Simulation summary

Compound, Space group, Case, Theory, Remark, Result, experiment
tetragonal monostrontium ruthenate, "I4/mcm, No. 140", +1.5% axial strain in the [100] direction, PW91, -, density of states within about 0.2 eV of the Fermi energy 0.458 states/eV per atom; DOS spin polarization near EF -29.42 %; largest single-site spin moment (m_max) 1.190 Bohr magnetons, "unstrained SrRuO3 (Pnma): ordered moment 1.4 μB (for Ru, neutron powder diffraction)"
HfN, P63/mmc, -, revTPSS, -, density of states within about 0.2 eV of the Fermi energy 0.254 states/eV per atom, -
VWS3Se, "P3m1, No. 156", +0.8% (0001) biaxial strain, PBE+D3(BJ), -, density of states within about 0.2 eV of the Fermi energy 0.244 states/eV per atom; DOS spin polarization near EF -35.98 %; largest single-site spin moment (m_max) 0.670 Bohr magnetons; elastic strain energy 1.757 meV/atom; average in-plane stress (σxx + σyy)/2 (tensile > 0) 1.949 GPa, -
BaSnHf2O6, P4/mmm, -, r2SCAN, -, electron effective mass m* 0.82 m0, -
MoWSe4, -, "two-dimensional (2D) nanosheet, ΔL/L0 = +1.5% along the in-plane direction orthogonal to a shortest lattice vector, other dimensions clamped", PBE, -, ionization energy 5.24 eV, -
Pt3SSe3Te2, "P3m1, No. 156", +1.5% (0001) biaxial strain, PBE+D3(BJ), -, lattice strain Δd/d0 of the (0001) planes -2.025 %, -
Cd2Mg2SSeTe2, "Pmm2, No. 25", +1% (001) biaxial strain, rSCAN, -, "calculated direct gap Eg,dir 1.596 eV", -
spinel CdCr2S4, Fd-3m, spins ferromagnetic, LAK, doubtful: it includes the strain energy of another functional's geometry, formation energy per atom -1.03 eV per atom, -
Ta3Zr2N5, "I4/mmm, No. 139", -, PBEsol, -, atomic volume 11.0 Å^3/atom, -
wurtzite cadmium(II) telluride, -, -, r2SCAN, -, polycrystalline shear modulus in the Voigt-Reuss-Hill approximation 13.73 GPa; Hill Young's modulus EH 36.98 GPa; elastic stiffness constant C11 59.11 GPa; elastic stiffness constant C12 32.48 GPa; elastic stiffness constant C13 26.86 GPa, "CdTe (F-43m): shear modulus 14.2 GPa, Young's modulus 36.5 GPa (polycrystal, 298 K, hot-pressed Irtran)"
NbTiPb2O6, "P4/mmm, No. 123", +4.5% shear deformation between [100] and [001], PET-OMat-S (machine-learned potential), -, elastic strain energy 5.470 meV/atom; tangential stress 2.944 GPa, -
ReWS2Te2, "P-6m2, No. 187", -, LDA, -, density of states within about 0.2 eV of the Fermi energy 0.352 states/eV per atom, -
Li3NaC2O6, "C2/m, No. 12", under an applied pressure of 12 GPa, HSE06@PBE, -, calculated bandgap energy 6.38 eV, -
PdPtSi2, "P4/mmm, No. 123", -, WC, -, density of states within about 0.2 eV of the Fermi energy 0.370 states/eV per atom; mean Fermi speed 8.108 10⁵ m/s, -
Ta3NbCo8, P3m1, -, LAK, -, density of states within about 0.4 eV of the Fermi energy 0.851 states/eV per atom; DOS spin polarization near EF -30.24 %; largest single-site spin moment (m_max) 1.779 Bohr magnetons, -
L10 CoPt, P4/mmm, -, PBEsol, doubtful: it includes the strain energy of another functional's geometry, energy relative to the CuPt-type phase -57.29 meV/atom, -
NiPt7Ge3Si5, "Pm, No. 6", -2.4% (001) biaxial strain, PBEsol, -, unit-cell parameter a 5.431 angstrom; unit cell dimension b 3.516 angstrom; c 12.36 angstrom; calculated density 12.54 g/cm3; mean NN distance 2.402 angstrom; shortest Pt–X distance (X in the first shell) 2.383 angstrom, -
HfNbP, "Pnma, No. 62", -, SevenNet-l3i5 (machine-learned potential), -, formation energy per atom -0.86 eV per atom, -
SnGeO4, Pmn21, +1% uniaxial strain along [100], PBEsol, -, hole eff. mass (directional harmonic avg.) 1.444 m0; elastic strain energy 0.973 meV/atom; uniaxial tensile stress (negative in compression) 3.042 GPa, -
PtRu3, "Immm, No. 71", -, PBE, -, calculated bandgap energy 0.00 eV, -
Sc3BN4, "C2/m, No. 12", -, PBEsol, -, atomic volume 10.0 Å^3/atom, -
AlTlMg2Cl8, "Cmmm, No. 65", under an applied pressure of 2 GPa, PBEsol, -, distance from chlorine to the furthest atom in its first coordination sphere 2.484 angstrom; volumetric change -10.60 %, -
ZrHfN2, "C2/m, No. 12", -, PBEsol, -, unit-cell parameter a 12.11 angstrom; unit cell dimension b 3.142 angstrom; c 5.444 angstrom; calculated density 10.68 g/cm3; mean NN distance 2.251 angstrom; conventional unit cell angle β 116.7 deg, -
stannite-type copper manganese tin selenide, -, -, r2SCAN, -, magnetic moment 0.62 μB per atom, -